Q: What does r²SCAN+rVV10 give for Sn3Ir2S3 [R-3]?
A: The bulk modulus K is 112 GPa.

Task: estimate the DFT-r2SCAN result for Ca6WMoO12 [R3].
Answer: ρ_calc 4.45 g/cm3, energy above the convex hull of competing phases 29 meV/atom and cohesive energy per atom 5.98 eV/atom

Q: What does DFT-r2SCAN give for NaReO4 [F-43m]?
A: The net magnetization is 0.0 μ_B/atom.

Q: What does PBE+U give for MnBO3 [C2/c]?
A: The ρ_calc is 3.96 g/cm3.

Task: estimate the HSEsol result for Li2CdGeSe4 [P-42m].
Answer: ΔH_f -0.8 eV/atom

Q: What does DFT-r2SCAN give for Li3Ge [Fm-3m]?
A: The ρ_calc is 2.60 g/cm3, the energy above the convex hull of competing phases is 31 meV/atom, the cohesive energy per atom is 2.50 eV/atom and the D(E_F) is 0.32 per eV per atom.

Q: What does r²SCAN+U give for LiFe2F7 [C2/c]?
A: The calculated lowest direct bandgap is 4.15 eV.

Q: What does DFT-r2SCAN give for VF2 [P4_2/mnm]?
A: The calculated electronic band gap is 2.1 eV.

Q: What does r²SCAN+rVV10 give for 4H-PbI2?
A: The calculated electronic band gap is 2.6 eV.
Experiment gives PbI2 (P63mc) a band gap of 2.39 eV (film, differential reflectance).

Task: estimate the DFT-PBE result for Sc4AlSn [P-6m2].
Answer: ΔH_f -0.5 eV/atom

Task: estimate the DFT-HSE06 result for NiGeAs2O6 [R3].
Answer: calculated electronic band gap 4.3 eV

Q: What does DFT-r2SCAN give for Na2Ag2IrO4 [P42/m]?
A: The calculated lowest direct bandgap is 0.78 eV.

Q: What does HSEsol give for SrMgZnN2 [P-3m1]?
A: The calculated electronic band gap is 2.2 eV.

Q: What does DFT-r2SCAN give for KTcO(PO4) [C2/m]?
A: The volume is 12 Å³ per atom.

Task: estimate the r²SCAN+U result for Ac2CoMnO6 [C2/m].
Answer: largest site-resolved magnetic moment 2.79 Bohr magnetons and magnetization 0.57 T

Q: What does DFT-HSE06 give for Ba3ZnMn2O6 [C2]?
A: The net magnetization is 0.0 μ_B/atom.

Q: What does DFT-r2SCAN give for GdS2 [P2_1/c]?
A: The ρ_calc is 5.91 g/cm3 and the cohesive energy per atom is 5.29 eV/atom.
In experiments on GdS2 (phase not stated), the density is 5.98 g/cm³ (x-ray).

Task: estimate the DFT-r2SCAN result for MgFe2Al5 [Pnnm].
Answer: ρ_calc 3.51 g/cm3, energy above the convex hull of competing phases 78 meV/atom, cohesive energy per atom 3.75 eV/atom and D(E_F) 0.09 per eV per atom

Q: What does DFT-r2SCAN give for CoMn2TaO6 [P1]?
A: The largest site-resolved magnetic moment is 3.94 Bohr magnetons, the magnetization is 0.64 T and the ferromagnetic stabilization energy relative to the lowest competing magnetic order is -65 meV per magnetic atom.

Q: What does DFT-r2SCAN give for KNaTi2O5 [Cm]?
A: The ΔH_f is -2.9 eV/atom.

Q: What does r²SCAN+rVV10 give for U2OSe2 [Pnma] (remark: the magnetic order is undecided)?
A: The net magnetization is 1.2 μ_B/atom.

Task: estimate the r²SCAN+U result for Sr2MnVO6 [Fm-3m].
Answer: ρ_calc 5.42 g/cm3, energy above the convex hull of competing phases 90 meV/atom and D(E_F) 0.12 per eV per atom

Q: What does DFT-r2SCAN give for CaZnGa [P-6m2]?
A: The net magnetization is 0.0 μ_B/atom.

Q: What does DFT-HSE06 give for Ra2LaReO6 [Fm-3m]?
A: The volume is 16 Å³ per atom.